V3Na2O7 [#12] | DFT (r2SCAN) | crystal density: 4.27 g/cc | ΔE vs. competing phases: 73 meV atom⁻¹ | cohesive energy of the solid: 5.49 eV atom⁻¹
WZn3As4 [P1] | r2SCAN+rVV10 | V/N: 18.4 Å³ per atom
Fe2MnO4 [#74] | r2SCAN+U | calculated band gap: 0.50 eV; vs experimental value: Fe2MnO4 (Fd-3m): band gap = 1.5 eV (nanostructure, 6 nm, diffuse reflectance)
ZrGe7 [#13] | DFT (r2SCAN) | E_f: -0.17 eV atom⁻¹
B8O3S6 [C2], (100) surface | r2SCAN+rVV10 | E_surf: 0.98 J/m²
Ga4CoV5 [#83] | DFT (r2SCAN) | shear modulus μ: 66 GPa | tensile modulus: 170 GPa
GeTeS4 [#5] | r2SCAN+rVV10 | E_f: -0.07 eV atom⁻¹
Co4Si3 [P21/m] | DFT (r2SCAN) | E_f: -0.36 eV atom⁻¹
InZr [#123] | DFT (r2SCAN) | V/N: 21.9 Å³ per atom
coulsonite (V2FeO4) | r2SCAN+U+rVV10 | V/N: 10.8 Å³ per atom; vs experimental value: volume = 10.79 Å³/atom (diffraction)
InYBa3Sb4 [#2] | DFT (r2SCAN) | crystal density: 5.27 g/cc | ΔE vs. competing phases: 115 meV atom⁻¹ | cohesive energy of the solid: 3.61 eV atom⁻¹
Be2Zn3O5 [#4] | DFT (r2SCAN) | E_f: -2.14 eV atom⁻¹
Ca2Ga(CN2)2N [Pmmn] | DFT (r2SCAN) | V/N: 13.3 Å³ per atom
AlInSi2S6 [#140] | DFT (r2SCAN) | E_f: -0.84 eV atom⁻¹
Co7La2 [#166], (0001) surface | DFT (r2SCAN) | E_surf: 1.03 J/m²
GaLa2P [#63] | r2SCANh | magnetic moment: 0.00 Bohr magnetons per atom
GaFe3NbZr [#164] | DFT (r2SCAN) | shear modulus μ: 81 GPa | tensile modulus: 206 GPa
Cr4BaO6 [#123] | DFT (r2SCAN) | highest magnetic moment on any atom: 2.25 μ_B | μ_0M: 0.00 T | spin polarization ratio at the Fermi energy (absolute value): 0.00 % | ferromagnetic stabilization energy relative to the lowest competing magnetic order: -209 meV per magnetic atom
FeTlO2 [#190] | DFT (r2SCAN) | crystal density: 5.99 g/cc | ΔE vs. competing phases: 81 meV atom⁻¹ | cohesive energy of the solid: 4.38 eV atom⁻¹
Ta2MnMgSe6 [#2] | r2SCAN+rVV10 | E_f: -0.99 eV atom⁻¹
Li2KCs2I5 [#62] | DFT (r2SCAN) | shear modulus μ: 4 GPa | tensile modulus: 11 GPa
SnZnSb2 [#51] | r2SCAN+rVV10 | E_f: -0.05 eV atom⁻¹
Mo2WN6 [#155] | DFT (r2SCAN) | shear modulus μ: 225 GPa | tensile modulus: 559 GPa
Cu3GaSe3 [Cm] | DFT (r2SCAN) | E_f: -0.33 eV atom⁻¹